Crystal  Symmetry  Case  measured  Functional  Remark  top zone-centre optical mode [cm⁻¹]
wurtzite CdTe  -  +1% biaxial strain in the (11-20) plane  unstrained CdTe (F-43m): highest zone-centre phonon 141 cm⁻¹ (Raman scattering)  PBEsol+D3(BJ)  without LO-TO splitting  161
Sc2N  #166  -  -  DFT (PBEsol)  without LO-TO splitting  479
Ba2ScNbO6  #12  on the lattice of Sr2ScNbO6  -  r2SCAN meta-GGA  without LO-TO splitting  867
TiSi3O8  #47  -  -  r2SCAN meta-GGA  without LO-TO splitting  946
Hg4ZnS4Te  #44  -  -  DFT (PBEsol)  without LO-TO splitting  273
PdNiF6  #148  +0.75% shear strain between [0001] and [11-20]  -  DFT (PBEsol)  without LO-TO splitting  556
CdZnI3Br  #1  -  -  r²SCAN+D3(BJ)  without LO-TO splitting  209
VMo5  #65  -  -  HSE03  without LO-TO splitting  305